PdTh₂ (space group I4/mcm) by rev-vdW-DF2 -> volume 26 Å³ per atom [observed: volume = 26.55 Å³/atom (diffraction)]
Bi₂YO₃Cl₃ (space group P2₁/m) by HSE06 -> theoretical band gap 4.4 eV
tetragonal SnZnNa₂S₄ by GW (G₀W₀@r2SCAN) -> theoretical band gap 3.7 eV [observed: band gap = 3.1 eV (tetragonal)]
HfTe₄Cl₆ (space group P1̄) by r2SCAN+D4 -> density 4.35 g/cm³, energy above competing phases 4 meV/atom
NbKS₂ (space group P6₃/mmc), temperature: 300, bands: hse06, carriers: holes, doping: 19 by AMSET (r2SCAN's bands fitted to HSE06's, with spin-orbit coupling) -> Seebeck coefficient with 10¹⁹ holes per cm³ at 300 K by AMSET 247 μV/K
Li₂SeO₄·H₂O (space group P2₁) by r2SCAN (remark: without LO-TO splitting) -> top optical phonon 3670 cm⁻¹
ScB₂ (space group I4₁/amd) by r2SCAN -> net moment 0.0 μB per atom
La2Lu5Pd2Ag2 (space group I4/mmm) by a learned potential, which relaxed it where DFT didn't -> volume, as a learned potential alone relaxes it 24.39 Å³ per atom, formation energy, as a learned potential alone relaxes it -0.441 eV per atom, energy above rivals, as a learned potential alone relaxes it 28 meV per atom
Mg2Cu2GeSi (space group P4mm) by PBEsol -> resistivity at 300 K of a square wire 8 nm wide 17.9 μΩ cm
Na₃DyB₂O₆ (space group P2₁2₁2₁) by r2SCAN, at 300 K with vibrations -> volume at 300 K with vibrations by r2SCAN 12.41 Å³ per atom
CdKP (space group P4/nmm) by r2SCAN+rVV10 -> theoretical Kane energy of the transition across the least direct gap 4.36 eV
Nb₃ScC₄ (space group Pm3̄m) by r2SCAN, from the Fermi surface -> mean plasma frequency 5.77 eV
LuLiC (space group Pnma) by r2SCAN+D4 with independent particles and r2SCAN+D4's gap, where absorption reaches 1 per μm (remark: by direct transitions alone, 0.19 eV above the indirect gap) -> photon energy at which absorption reaches 1 per μm 1.01 eV
antifluorite Li2Te (space group Fm-3m) by r2SCAN+rVV10 -> density 3.45 g/cm³, energy above competing phases -243 meV/atom, cohesive energy 3.09 eV/atom [observed: density = 3.39 g/cm³ (fluorite, X-ray), cohesive energy = 2.97 eV per atom (heats of formation)]
Li2Al (space group Cmcm) by r2SCAN -> volume 17 Å³ per atom
GaMgLi (space group Cmcm) by r2SCAN, for the best-conducting or the mean polarisation -> energy of the lowest plasmon for the best-conducting or the mean polarisation 12.47 eV
OsNiLa₂Si₆ (space group Amm2) by PBEsol -> density 6.70 g/cm³, states at Fermi level 0.38 per eV per atom
Hg₃BO₃ (space group R3̄) by HSE06 -> theoretical band gap 2.1 eV
MoLaSbO₆ (space group P4̄2₁m) by r2SCAN -> volume 16 Å³ per atom
Ni3In2Ga (space group P-6m2) by r2SCAN -> density 8.26 g/cm³, energy above competing phases 17 meV/atom, cohesive energy 3.87 eV/atom, states at Fermi level 0.44 per eV per atom
L12 Ir₃Nb by phonons alone in PBEsol, at 300 K -> mean free path of electrons at 300 K 19.1 nm
TiBa₂O₄ (space group Cmcm) by r2SCAN -> volume 15 Å³ per atom [observed: TiBa2O4 (P21/c): volume = 17.65 Å³/atom (diffraction)]
Na2HfF6 (space group P21/c) by r2SCAN -> density 4.91 g/cm³, energy above competing phases 7 meV/atom, cohesive energy 5.19 eV/atom
TiCu₃S₄ (space group P4̄3m) by r2SCAN+rVV10 -> density 3.88 g/cm³, cohesive energy 4.43 eV/atom, states at Fermi level 0.862 per eV per atom
GaZn₂SbO₆ (space group R3) by HSE06 -> theoretical least direct gap 3.49 eV, density 6.66 g/cm³, energy above competing phases 48 meV/atom
PdCaH (space group P4/mmm) by linear response in r2SCAN -> electron-phonon coupling λ in r2SCAN 0.38
Ga₃Er (space group Pm3̄m) by r2SCAN (remark: 4f moments left out) -> net moment 0.0 μB per atom
rocksalt ZnSe by r2SCAN, for the best-conducting or the mean polarisation -> photon energy at which transitions between bands give an ε2 of 1 for the best-conducting or the mean polarisation 2.31 eV, energy of the lowest plasmon for the best-conducting or the mean polarisation 0.71 eV
Bi₂ThTe (space group Cmcm) by vdW-DF-cx -> net moment 0.0 μB per atom
Hg6In4Ga (space group P4/mmm) by r2SCAN -> net moment 0.0 μB per atom
Be₄CuV (space group F4̄3m) by r2SCAN -> largest atomic moment 2.01 μB, magnetisation 0.00 T, size of the spin polarisation at Fermi level 0.0 %, lead of parallel spins over the best other order -11 meV per magnetic atom
Ba2CuAsF2 (space group P63/mmc) by r2SCAN -> energy of formation -2.5 eV per atom